Computed values

Q: What does LDA give for CrSSe [P3m1]?
A: The D(E) averaged from about 0.2 eV below to about 0.2 eV above EF is 0.583 states/eV per atom, the average vF is 3.255 10⁵ m/s, the spin polarization ratio near the Fermi energy is 76.65 % and the maximum site-projected spin moment is 2.273 Bohr magnetons.

Q: What does GGA-PBEsol give for α-Sn [Fd-3m]?
A: The lattice parameter along the a axis is 6.522 Å, the theoretical density is 5.683 g/cm^3, the mean NN distance is 2.824 Å, the shortest center-to-vertex distance in the Sn coordination polyhedron is 2.824 Å and the maximum distance from Sn to its first-shell neighbors is 2.824 Å.
In experiments on it, a = 6.491 Å (α, diamond, 298 K) and the density is 5.75 g/cm³ (gray tin).

Task: estimate the LDA result for tetragonal Ni1 O3 Sb1 [No. 99].
Answer: computed energy band gap 0.00 eV

Q: What does SevenNet-0 (machine-learned potential) give for Hg6SeS2Te3 [P31m]?
A: The Hill-averaged shear modulus GH is 5.96 GPa, the polycrystalline Young's modulus (Hill) is 16.96 GPa, the elastic stiffness c11 is 44.07 GPa, the elastic stiffness c12 is 33.89 GPa, the elastic stiffness c13 is 29.65 GPa and the elastic stiffness c33 is 52.82 GPa.

Task: estimate the LDA result for rhombohedral C1 Ge7 [No. 146].
Answer: elastic stiffness c33 133.3 GPa and elastic stiffness c44 51.18 GPa

Q: What does MACE-MPA-0 (machine-learned potential) give for rhombohedral Hf1 O4 Ta1 [No. 166]?
A: The V/N is 10.6 Å^3/atom.

Q: What does GGA-PBE give for orthorhombic C1 Ge2 Si1 [No. 25] (at 6 gigapascals)?
A: The D(E) averaged from about 0.2 eV below to about 0.2 eV above EF is 0.140 states/eV per atom.

Q: What does GGA-PBEsol give for hexagonal Cr1 N2 Nb1 [No. 187]?
A: The V/N is 9.3 Å^3/atom.

Task: estimate the GGA-PBEsol result for hexagonal Ge1 Ni2 [No. 194].
Answer: V/N 11.4 Å^3/atom

Q: What does GGA-PBEsol give for vacancy-ordered double perovskite Cs2WCl6?
A: The V/N is 28.8 Å^3/atom.
As measured, Cs2WCl6 (Fm-3m) has a volume of 29.87 Å³/atom (293 K, diffraction).

Q: What does GW (G0W0@PBE) give for trigonal ordered WS0.5Se1.5 [No. 156]?
A: The computed min. direct gap is 1.744 eV.

Q: What does LDA give for rhombohedral O3 Sn1 Zn1 [No. 160] (-1.2% isotropic strain within the (0001) plane)?
A: The E_strain is 1.937 meV/atom and the mean biaxial stress (tension positive) is -2.027 GPa.